Simulation summary

indium tin antimonide (InSnSb) [#156], uniaxial strain ∥ [0001]: -1.5% by LAK -> V/N 33 A^3/atom
Ruddlesden–Popper Sr3Ti2O7 [I4/mmm] by DFT (PBEsol) -> V/N 13 A^3/atom [observed: volume 12.92 Å³/atom (diffraction)]
lithium barium antimonide (Li₄BaSb₂) [#166] by DFT (r2SCAN) -> V/N 25 A^3/atom
zinc bismuth telluride (ZnBi₂Te) [#160] by SCAN+rVV10 -> V/N 33 A^3/atom
scandium tin nitride (Sc₆Sn₂N) [#164] by MACE-MPA-0 (machine-learned potential) -> V/N 20 A^3/atom
Mg1 O8 Sn1 Sr1 Ti2 [#8] by rigid-ion Morse (force field) -> V/N 13 A^3/atom
Ga3 N2 P1 [#119] by N12 -> V/N 14 A^3/atom
Hg4S2SeTe [C2/m] by DFT (PBEsol) -> V/N 23 A^3/atom
Bi3 Sb1 Te6 [#8] by MACE-MPA-0+D3(BJ) (machine-learned potential) -> V/N 34 A^3/atom
CaMnRhP2 [I-4m2], -0.5% uniaxial strain along [100] by DFT-LDA -> V/N 15 A^3/atom
wurtzstannite CZTS by PET-MAD-S 1.6+D3(BJ) (machine-learned potential) -> V/N 20 A^3/atom [observed: Cu2ZnSnS4 (I-4): volume 20.02 Å³/atom (293 K, diffraction)]
Bi2 O8 S1 Sb4 [#2] by DFT (r2SCAN) -> V/N 19 A^3/atom
Cl1 Sc1 Se1 [#186] by rVV10 -> V/N 25 A^3/atom
tantalum hafnium tin selenide (Ta₂HfSnSe₈) [#12] by HSE06+D3(BJ) -> V/N 23 A^3/atom
chlorogermane (GeH₃Cl) [#36] by HSE06+D3 -> V/N 17 A^3/atom
SC16 gallium arsenide, uniaxial strain ∥ [001]: +3% by hybrid DFT (HSE06) -> V/N 21 A^3/atom [observed: unstrained GaAs (F-43m): volume 22.59 Å³/atom (diffraction)]
hexagonal chromium disilicide by MS1 -> V/N 12 A^3/atom [observed: volume 12.02 Å³/atom (diffraction)]
K4 O6 S1 Se1 [#156], (0001)-plane biaxial strain: -2% by MS0 -> V/N 18 A^3/atom
intermetallic TaRuAu [#107] by HISS -> V/N 16 A^3/atom
intermetallic Hg₃Cu [#139] by r²SCAN+SOC -> V/N 20 A^3/atom
Cd1 S1 Se4 Zn4 [#160] by DFT (r2SCAN) -> V/N 23 A^3/atom
intermetallic Ta₃NbRu₄ [#44] by DFT (r2SCAN) -> V/N 16 A^3/atom
HfNbBN [R3m] by HSE12 -> V/N 12 A^3/atom
Pb7 Se4 Te3 [#160] by MACE-MPA-0 (machine-learned potential) -> V/N 32 A^3/atom
LiTiRhPb [F-43m], at 10 GPa by r²SCAN+rVV10 -> V/N 15 A^3/atom
intermetallic Hf₃Rh₆ZnGa₂ [#71] by DFT (PBEsol) -> V/N 15 A^3/atom
Na5NCl2 [R-3m] by DFT (PBEsol) -> V/N 21 A^3/atom
B2 PdAl by MACE-MPA-0 (machine-learned potential) -> V/N 14 A^3/atom
rhenium diboride (ReB₂) [#166], (10-10)-plane biaxial strain: +0.8% by PET-OMAD-S (machine-learned potential) -> V/N 9 A^3/atom [observed: unstrained ReB2 (P63/mmc): volume 9.08 Å³/atom (diffraction)]
intermetallic Zr₂Pd₄HgAu [#65] by DFT (PBEsol) -> V/N 17 A^3/atom
MoRuIrO6 [P3m1], -1% biaxial strain in the (0001) plane by DFT (PBEsol) -> V/N 9 A^3/atom
AlB2-type hafnium diboride by DFT (PBEsol) -> V/N 10 A^3/atom [observed: volume 9.90 Å³/atom (diffraction)]